r²SCAN+D4+SOC gives Ga4InP3As2 (R3m, no. 160) (under 1.5 GPa) an average volume per atom of 21.6 Å³/atom.
AM05 gives the strontium lead telluride SrPb5Te6 (C2/m, no. 12) an average volume per atom of 34.3 Å³/atom.
DFT (r2SCAN) predicts that the lanthanum tin selenide La2SnSe (P4/mmm, no. 123) has an average volume per atom of 32.4 Å³/atom.
PET-OMAD-S (machine-learned potential) gives the potassium cadmium bromide K2CdBr4 (C2/m, no. 12) an average volume per atom of 30.8 Å³/atom.
PET-OMAD-S (machine-learned potential) predicts that Na2LaTlI6 (R3) has an average volume per atom of 41.3 Å³/atom.
AM05 predicts that WC-type niobium(III) nitride has an average volume per atom of 10.6 Å³/atom. As measured, it has a volume of 10.44 Å³/atom (diffraction).
hybrid DFT (HSE06) gives Zn5S4Te (R3m, no. 160) (under 1.5 GPa) an average volume per atom of 21.2 Å³/atom.
rSCAN gives PdCuGa2 (Fm-3m) an average volume per atom of 14.0 Å³/atom.
DFT (r2SCAN) gives the barium iridium silicide BaIr2Si2 (I4/mmm, no. 139) an average volume per atom of 20.5 Å³/atom.
hybrid DFT (HSE06) predicts that the lithium radium antimonide Li4RaSb2 (R-3m, no. 166) (+0.5% isotropic strain within the (0001) plane) has an average volume per atom of 25.7 Å³/atom.
hybrid DFT (HSE06) predicts that ScSbS (P4/nmm, no. 129) has an average volume per atom of 22.4 Å³/atom.
hybrid DFT (HSE06) predicts that LaGeN2F (Cmcm, no. 63) (uniaxial strain ∥ [100]: -2.4%) has an average volume per atom of 15.6 Å³/atom.
DFT (LDA) gives the cesium scandium cadmium bromide CsScCdBr6 (P312, no. 149) an average volume per atom of 35.7 Å³/atom.
DFT (r2SCAN) predicts that the calcium silver zinc silicide CaAgZnSi2 (I-4m2, no. 119) (+3% isotropic strain within the (001) plane) has an average volume per atom of 19.2 Å³/atom.
DFT (r2SCAN) gives CaPdZnGe (R3m) an average volume per atom of 20.6 Å³/atom.
PET-MAD-S 1.6 (machine-learned potential) gives InSnI3 (C2/m) an average volume per atom of 42.0 Å³/atom.